First-principles data

indium aluminum arsenide (InAlAs2) (space group P-6m2, No. 187) by PBEsol => density 4.913 g/cc, mean nearest-neighbour distance 2.580 angstrom, unit cell dimension a 4.469 angstrom, c 5.700 angstrom, ⟨d_NN⟩ (As site, 5-fold coordination) 2.688 angstrom
manganese iron boride (MnFeB2) (space group P2_1/m, No. 11), -0.5% (001) biaxial strain by PBE => mean density of states in a window of roughly ±0.2 eV centred on E_F 0.449 states/eV per atom, spin polarization around the Fermi energy -56.80 %, max. atomic spin moment m_s 1.831 μB
AsMnSbTi (space group P3m1, No. 156) by PBE => magnetic moment 0.84 μB per atom
O8SiZr3 (space group P-43m, No. 215) by rigid-ion Morse (force field) => average volume per atom 10.8 Å3/atom
WSi2 (space group P6/mmm) by PBE => E_f 0.33 eV/atom; vs measured: WSi2 (I4/mmm): formation enthalpy -91.8 kJ/mol, or -0.317 eV/atom
tin germanide (SnGe) (space group P6_3/mmc, No. 194), at 6 GPa by revPBE => DOS at E_F 0.522 states/eV per atom
CdGeSb2Se5 (space group P3m1), +0.5% biaxial strain in the (0001) plane by LDA (remark: doubtful: the gap is so narrow that the bands may be crossed or inverted) => calculated min. direct gap 0.142 eV
SnGe4Te5 (space group Cm), +1.2% uniaxial strain along [100] by PBEsol => strain energy per atom 0.546 meV/atom, uniaxial stress (tension positive) 0.560 GPa
silver chloride (space group P6_3mc, No. 186) by PBE => calculated min. direct gap 1.302 eV; vs measured: AgCl (Fm-3m): smallest direct gap 5.1 eV (roughly, at an unstated temperature, from the absorption edge)
CMoNNb (space group R3m, No. 160) by PET-MAD-S 1.6 (machine-learned potential) (remark: without LO-TO splitting) => top zone-centre optical mode 636 cm-1
intermetallic MoCo2Ni (space group Pmm2, No. 25) by PBEsol (remark: doubtful: it includes the strain energy of another functional's geometry) => E_f 0.05 eV/atom
wolframite-type scandium niobate, -2% (001) biaxial strain by HSEsol => calculated min. direct gap 5.008 eV; vs measured: unstrained ScNbO4 (monoclinic wolframite-type, P2/c): band gap 4.8 eV (powder, UV-vis diffuse reflectance)
α-bismuth ferrite, at 4 GPa by PBE => magnetic moment 0.00 μB per atom; vs measured: BiFeO3 (perovskite): saturation moment per atom 0.01 μB (in a saturating field, 5 K, weak ferromagnetism of canted antiferromagnet, epitaxial film, SQUID magnetometry)
intermetallic PtAg2Au3 (space group P4mm, No. 99) by EAM (force field) => B_0 140 GPa
LaSbTe3 (space group P2_1/m, No. 11) by MACE-MPA-0 (machine-learned potential) => E_f -0.79 eV/atom
Mg3SSe2 (space group I-4m2, No. 119) by AM05 => CBM effective mass 0.21 m₀
2H-tin disulfide by optB88-vdW => Hill-averaged shear modulus G_H 22.54 GPa, Hill-averaged Young's modulus 56.41 GPa, elastic stiffness coefficient c11 116.1 GPa, elastic stiffness coefficient c12 31.63 GPa, elastic stiffness coefficient c13 19.65 GPa
scandium gallium aluminum nitride (Sc3GaAl2N6) (space group Amm2, No. 38), -1.2% (100) biaxial strain by PBEsol => calculated min. direct gap 1.907 eV
cobalt (space group Fm-3m, No. 225) by WC+SOC => magnetic moment 1.61 μB per atom; vs measured: saturation moment per atom 1.7 μB (fcc, approximate value)
AsMnPW (space group P3m1, No. 156) by MACE-MPA-0 (machine-learned potential) (remark: not the ground state) => Hill-averaged shear modulus G_H 99.57 GPa, Hill-averaged Young's modulus 250.2 GPa, elastic stiffness coefficient c11 242.5 GPa, elastic stiffness coefficient c12 103.5 GPa, elastic stiffness coefficient c13 140.1 GPa, elastic stiffness coefficient c33 317.1 GPa
SSeZr (space group P3m1, No. 156), +1.2% strain applied along the [11-20] axis by PBE+D3(BJ) => average strain perpendicular to the loading direction -0.222 %
intermetallic HfTiMo2 (space group P2/m, No. 10), at 4.5 GPa by r2SCAN => average volume per atom 16.6 Å3/atom
InGaAlSb3 (space group P3m1), -3.6% biaxial strain in the (0001) plane by AM05 => strain energy per atom 27.24 meV/atom, mean in-plane stress σ_∥ (positive = tensile) -4.099 GPa
B20 nickel monosilicide by PBEsol => mean density of states in a window of roughly ±0.2 eV centred on E_F 0.334 states/eV per atom